BeHgMg2Te4 (space group R3m) / MACE-MPA-0 (machine-learned potential) / V/N: 32 A^3/atom
Ti4Al3 (space group P6/mmm) / SCAN / theoretical band gap Eg: 0.0 eV
melonite (NiTe₂) / r²SCAN / phonon-limited basal-plane resistivity at 300 K: 25.03 μΩ-cm / phonon resistivity ρph parallel to c at T = 300 K: 26.88 μΩ-cm / dimensionless electron–phonon coupling λel-ph: 0.477 / mean free path of electrons at 300 K: 6.387 nm
rock-salt TlCl (space group Fm-3m) / LDA / elastic stiffness c44: 2.69 GPa / VRH Poisson's ratio: 0.369; vs measured: TlCl (Pm-3m): Poisson's ratio = 0.33
Pt₈Cu (space group No. 139) / EAM (force field) / V/N: 15 A^3/atom
CsVS2 (space group C2/c) / LDA / theoretical band gap Eg: 0.0 eV
MnAg₂AuS₄ (space group No. 121), +1% biaxial strain in the (001) plane / r²SCAN / net magnetic moment μ: 0.3 Bohr magnetons per atom
C₂HgN₂S₂ (space group No. 12), at 1.5 GPa / optPBE-vdW (remark: without LO-TO splitting) / top zone-centre optical mode: 2102 1/cm; vs measured: C2HgN2S2 (C2/m) at ambient pressure: highest zone-centre phonon = 2112 cm⁻¹ (Raman spectroscopy)
Ca₂MgSbBi (space group No. 36) / GGA-PBEsol / heat of formation: -0.8 eV per atom
ordered AgAlTe₀.₅Se₁.₅ (space group No. 5) / PET-OMAD-S+D3(BJ) (machine-learned potential) / heat of formation: -0.4 eV per atom
ZrGeO4 (space group I41/a), +0.8% biaxial strain in the (100) plane / rigid-ion Morse (force field) / V/N: 11 A^3/atom; vs measured: unstrained ZrGeO4 (I41/a): volume = 10.41 Å³/atom (diffraction)
ordered Mg₀.₂₅Zn₀.₇₅O (space group No. 156) / rigid-ion Morse (force field) / V/N: 12 A^3/atom